Simulation summary

LDA gives CrVZrN3 (space group P3m1, No. 156) (ε_biax = +1.5% in the (0001) plane, all other strains zero) a magnetic moment of 0.33 μB/atom.

OFR2 predicts that CrFeSi2 (space group Fm-3m, No. 225) has a volume of 10.9 Å³ per atom.

LDA predicts that Cu2AuTe6 (space group P-31m, No. 162) has a volume of 23.0 Å³ per atom.

LDA predicts that C6H2Ga2Cl2O4 (space group P-1, No. 2) (ε_[100] = -0.8%, uniaxial) has a calculated VBM–CBM gap of 1.54 eV.

rVV10 gives FeNb2S6 (space group Cm) (-0.8% uniaxial strain along [010]) (remark: doubtful) a me* of 1.11 m_e.

PBEsol gives PtPd3Ni4 (space group I4/mmm) (-1.5% biaxial strain in the (001) plane) a magnetic moment of 0.52 μB/atom.

PBEsol predicts that V3CP (space group Cmcm) (+1% biaxial strain in the (001) plane, other dimensions held) has a D(E) averaged from about 0.2 eV below to about 0.2 eV above EF of 0.754 states/eV per atom, an elastic strain energy of 3.083 meV/atom and an average in-plane normal stress (+ tensile, − compressive) of 4.820 GPa.

rVV10 gives C6H20Cl2N2O10 (space group C2/c, No. 15) (1.5 GPa) a me* of 1.25 m_e.

SCAN gives CaMnCl6 (space group R-3) a largest local spin magnetic moment μ_spin of 2.845 μB.

HSE06 gives stannite copper cadmium tin selenide (space group I-42m, No. 121) (ε_[100] = -2%, uniaxial) a calculated direct gap Eg,dir of 0.613 eV. Experiment gives unstrained Cu2CdSnSe4 (I-42m) a band gap of 0.89 eV.

HSE06 gives γ-titanium aluminide (space group P4/mmm, No. 123) a volume of 16.0 Å³ per atom.

SCAN+rVV10 predicts that Sr4AuZn3 (space group Pmm2, No. 25) has a calculated VBM–CBM gap of 0.00 eV.